DFT results

Crystal; Symmetry; System; Theory; Remark; Volume [Å³/atom]; lab value
RhIr2Al3; P4/mmm; -; LDA; -; 13.1; -
Ga2BAs3; I-4m2; (001) biaxial strain, ε = +3%; MS-PBEl; -; 20.6; -
MoRu2; P-6m2; -; PET-OMAD-S (machine-learned potential); -; 14.0; -
Mg2AgGaS4; I-42m; -; r2SCAN; -; 22.1; -
Fe6Al3VSi2; Cmmm; -; LDA; -; 10.7; -
ZnCd3Zr4Bi4; I4mm; -; r²SCAN+SOC; -; 24.7; -
ZrPd2Zn3; P4mm; -; HSE06; -; 15.8; -
Rb2AgRhH6; P-3m1; -; HSE06; -; 16.8; -
In2GaAlN4; Pm; -; HSE06; -; 13.1; -
Pt5IrSi3; Amm2; -; PBEsol; -; 14.3; -
LaCuSb; P6_3/mmc; -; N12; -; 23.6; -
Hf2Bi; I4/mmm; -; HSE06; -; 23.4; -
SrLu2S2H4; I4/mmm; -0.5% [100] uniaxial strain; PBEsol; -; 14.0; -
YScGaN3; P3m1; +1% uniaxial strain along [1-100]; PBEsol; -; 11.6; -
YbPt2Si2; I4/mmm; -; MACE-MPA-0 (machine-learned potential); -; 17.2; -
AuIn2; R-3m; -; PBEsol; -; 23.5; AuIn2 (Fm-3m): volume = 22.91 Å³/atom (diffraction)
ilmenite-type MgGeO3; R-3; -1% uniaxial strain along [0001]; PBEsol; -; 9.7; unstrained MgGeO3 (R-3): volume = 9.67 Å³/atom (diffraction)
MgBeGe2As4; I-4; -; PET-OMAD-S (machine-learned potential); -; 22.1; -
Y2HfTi3Ir4; C222; -1.6% [100] uniaxial strain; PET-OMAD-S (machine-learned potential); -; 19.2; -
SnGe3S4; Pm; (001) biaxial strain, ε = +1.2%; rVV10; -; 23.5; -
CdAg5; F-43m; -; HISS; -; 19.5; -
SrZnSi2N4; I-4; -; PBEsol; -; 11.7; -
Ta3Pb; Cmmm; -; HSE06; doubtful; 19.0; -
AgGa2AsTe2; I-4m2; -; PET-OMat-S (machine-learned potential); -; 29.0; -